Simulation summary

MgFeClBr3, sheet, +4% uniaxial strain in its plane, at right angles to a shortest lattice vector
functional: WC
net moment: 0.67 μB/atom

2H-SnS₂, +3% biaxial strain in the (0001) plane, other dimensions held
functional: PBEsol+D3(BJ)
energy relative to the unstrained cell: 19.24 meV/atom
mean in-plane stress, positive in tension: 4.590 GPa

Ga2AlAs3 (space group I-4m2)
functional: r2SCAN meta-GGA
energy of formation: -0.51 eV/atom

MgCu2-type BaPd₂
functional: MACE-MPA-0 (machine-learned potential)
longitudinal speed of sound in a polycrystal: 3.481 km/s
transverse speed of sound in a polycrystal: 1.789 km/s
elastic Debye temperature: 211.0 K

WMoSe₄, two-dimensional structure, +3% biaxial strain in its plane
functional: PBE0@PBE
computed band gap: 2.26 eV

Na2FeCdAs2 (space group P-4m2), no spin
functional: DFT (PBEsol)
lattice constant a: 4.067 Å
lattice constant c: 7.177 Å
density: 5.094 g/cm³
mean distance to the nearest neighbour: 2.725 Å

TiVO₄ (space group P2₁/m), -4.5% biaxial strain in the (100) plane
functional: DFT (PBE)
remark: doubtful: the cell's symmetry or starting geometry may have kept it from a lower structure
hole mass (harmonic mean over directions): 4.642 m_e
energy relative to the unstrained cell: 34.84 meV/atom
mean in-plane stress, positive in tension: -7.401 GPa

MgZnSSe (space group R3m)
functional: DFT (PBEsol)
hole mass (harmonic mean over directions): 0.319 m_e

Ba₂FeWO₆ double perovskite (space group Fm3̄m), +2% biaxial strain in the (001) plane, other dimensions held
functional: DFT (PBE)
net moment: 0.40 μB/atom

face-centered cubic Ru
functional: DFT (PBE)
bulk modulus: 308 GPa
experiment: Ru (hcp, P63/mmc): bulk modulus 320.8 GPa

cubic PbHfO₃, started as Pm-3m
functional: HSE06 hybrid DFT
computed band gap: 3.53 eV
experiment: PbHfO3 (perovskite, Pbam): band gap 3.4 eV (optical measurement)

HgZnSSe (space group R3m), +1.5% biaxial strain in the (0001) plane
functional: DFT-LDA
energy relative to the unstrained cell: 3.666 meV/atom
mean in-plane stress, positive in tension: 1.674 GPa